Simulation summary

At the DFT (r2SCAN) level, orthorhombic ordered Hf0.5Zr0.5O2 [Cmmm] shows a calculated E_g (direct) of 4.18 eV.
At the r2SCANh level, tetragonal Sr20Au7ScO32 [I-42m] shows a total magnetic moment per atom of 0.00 Bohr magnetons per atom.
At the r2SCAN, against HSE06's band edges level, an interstitial copper atom in triclinic cadmium pyroborate [P-1] shows a donor depth below E_c of 0.18 eV, a depth of the defect's deepest level from the nearer band edge of 1.60 eV and an acceptor level above the VBM of 4.18 eV.
At the DFT (r2SCAN) level, cubic Cu3Ni4ZrO12 [Im-3] shows an atomic volume of 9.1 Å³/atom.
According to DFT (r2SCAN), rhombohedral MgB9N [R-3m] has a bulk modulus K of 216 GPa.
According to DFT (r2SCAN), a (103)-oriented tetragonal MgAl2SiN4 surface [I-42m] has a surface energy γ of 2.90 J/m^2.
At the r2SCAN+rVV10 level, trigonal Cs3Hg2MnCl9 [P-3m1] shows a density of 4.61 g cm⁻³, an E_hull (compound itself excluded from the hull) of 5 meV/atom and a cohesive energy E_c of 2.95 eV/atom.
According to DFT (r2SCAN), monoclinic MnNb3O6 [C2/m] has a total magnetic moment per atom of 0.00 Bohr magnetons per atom.
At the r2SCANh level, monoclinic Ag24Sb7PS32 [Cm] shows a ΔH_f of -0.22 eV/atom.
At the DFT (r2SCAN) level, a neutral S vacancy in SrAs2S4 [P1] (S-rich) shows an energy of formation of 0.65 eV.
At the DFT (r2SCAN) level, orthorhombic BZBP [Pmn21] shows a shear modulus G of 43 GPa and an elastic modulus (E) of 109 GPa.
According to DFT (PBEsol), a (2-30)-oriented triclinic Hf11N12 surface [P-1] has an E_vac − E_F of 2.36 eV.
At the DFT (r2SCAN) level, orthorhombic ScCuAl [Amm2] shows a density of 4.63 g cm⁻³, an E_hull (compound itself excluded from the hull) of 47 meV/atom, a cohesive energy E_c of 4.28 eV/atom and a total density of states (TDOS) at E_F of 0.70 per eV per atom.
At the RPBE against the same structure level, orthorhombic HfGa [Pbcm] (compare: structure) shows an E − E_ref (RPBE, ref: lower-energy structure in the trial report) of 11 meV/atom.
At the DFT (r2SCAN) level, triclinic Ca12OsV7O32 [P1] (remark: the magnetic order is undecided) shows a max. atomic moment of 0.39 μB, a spontaneous magnetization of 0.02 T and an energy gain of the FM state over the most stable alternative spin configuration of 0.0 meV per magnetic atom.
At the DFT (r2SCAN) level, monoclinic ZrSnO4 [P2/c] (elements: metals) shows a lowest energy change on exchanging the positions of two dissimilar atoms of 0.05 eV.
According to DFT (r2SCAN), trigonal CoCu [P3m1] (remark: the magnetic order is undecided) has a total magnetic moment per atom of 0.91 Bohr magnetons per atom.
At the hybrid DFT (HSE06) level, monoclinic Sr2VN3 [C2/c] shows a calculated E_g (direct) of 2.58 eV and a calculated fundamental gap including spin–orbit effects of 2.58 eV.
At the DFT (r2SCAN) level, a (21-31)-oriented LiNbO3-type magnesium titanium trioxide surface [R3c] shows a surface energy γ of 1.69 J/m^2.
According to r2SCAN+U, scaled to measurement, orthorhombic ordered Mg0.8Zn0.2Se [Cmc21] (ion: Mn2+) has a r2SCAN+U-derived photon energy of Mn(II) emission of 2.362 eV.
According to r2SCAN+rVV10, tetragonal CaMgBi [P4/nmm] has a shear modulus G of 18 GPa and an elastic modulus (E) of 47 GPa.
According to DFT (r2SCAN), the (010) surface of BaO3 [Aea2] has an ionization potential (IP) of 4.64 eV.
At the r2SCAN+rVV10 level, orthorhombic La3Cu2In3 [Cmcm] shows an atomic volume of 25.7 Å³/atom.
At the r2SCAN+U level, triclinic Sr15Cu8ZnIr8O48 [P1] shows an atomic volume of 12.3 Å³/atom.
According to DFT (r2SCAN), tetragonal Zr4VNi4P4 [I4/m] has an atomic volume of 14.2 Å³/atom.
As measured, Ba3AlSb3 (Cmce) has a density of 4.998 g/cm³ (orthorhombic, X-ray density). According to r2SCAN+rVV10, orthorhombic Ba3AlSb3 [Cmce] has a density of 4.96 g cm⁻³, an E_hull (compound itself excluded from the hull) of -29 meV/atom and a cohesive energy E_c of 3.82 eV/atom.
At the the study of a defect (r2SCAN, against HSE06's band edges) level, Ti on P's site in Cu2P7 [C2/m] shows a ΔH_f of the defect at E_F = E_VBM + E_g/2 in its most favorable growth limit of 2.29 eV.
At the the study of adsorption in HSE06+D4 (starting from r2SCAN's structures) level, the (0001) surface of alpha-Ta2C [P-3m1] shows an O adsorption energy (HSE06+D4) of -2.77 eV.
At the r2SCAN+rVV10 level, a (110)-oriented orthorhombic Bi2TiO5 surface [Cmc21] shows a surface energy γ of 0.98 J/m^2.
According to DFT (r2SCAN), orthorhombic HoMoC2 [Pnma] (remark: 4f moments left out) has a total magnetic moment per atom of 0.00 Bohr magnetons per atom.
When BeO (P63mc) is measured, the volume is 6.90 Å³/atom (diffraction). At the DFT (r2SCAN) level, wurtzite beryllium monoxide [P63mc] shows an atomic volume of 6.8 Å³/atom.
At the DFT (r2SCAN) level, the (0001) surface of Nd3BiO6 [R-3] (remark: may be polar) shows a surface energy γ of 0.98 J/m^2.